We ran r2SCAN meta-GGA on pyrite-type RuS2 [Pa-3] and found that its volume is 14.9 Å³/atom. In the lab, it shows a volume of 14.72 Å³/atom (diffraction). We ran r2SCAN+U on vanadia (V₂O₅) [I4₁, no. 80] and found that its volume is 23.4 Å³/atom. Experimentally, V2O5 (Pmmn) has a volume of 12.65 Å³/atom (diffraction).